Calculated properties

Crystal  Space group  Case  Theory  Remark  Total magnetic moment per atom [μB/atom]  measured
ordered CrBr3.5Cl0.5  Cm  on the lattice of Mo2Br7Cl  PBE0-1/3  -  0.40  -
PdFe2CoNi  P4mm  -  PBEsol  -  1.62  -
F3 Na1 Ni1  Pm-3m  -  PBEsol  -  0.00  F3 Na1 Ni1 (phase not stated): saturation moment per atom 0.0118 μB (in a saturating field, 77 K, weak ferromagnetic moment of canted antiferromagnet)
Co2B  P63/mmc  -  HSE06  -  0.93  Co2B (I4/mcm): net moment 0.54 μB/atom (at a low temperature, by magnetometry, on a single crystal)
Co5 Mo1 Pt1 Ta1  Amm2  -  r2SCAN  -  0.50  -
Co2 Fe1 Ga1  Fm-3m  -  HSEsol  -  1.37  saturation moment per atom 1.3 μB (low temperature compared to Tc, SQUID magnetometry)
V3Fe2  P4/mmm  -  r2SCAN  doubtful  0.29  -
Co1 Ni10 Rh1  I4/mmm  +1.5% shear strain between [001] and [110]  PBEsol  -  0.75  -
O4 V2 Zn1  I41/amd  -  BEEF-vdW  -  0.00  -
Cr1 Pd3  I4/mmm  -1.6% biaxial strain in the (001) plane  rMS-RPBEl  -  0.80  -
MoBr4  C2/m  -  optPBE-vdW  -  0.19  -
Rb2NaFeBr6  Immm  spins up-up-down  HSE06  -  0.17  -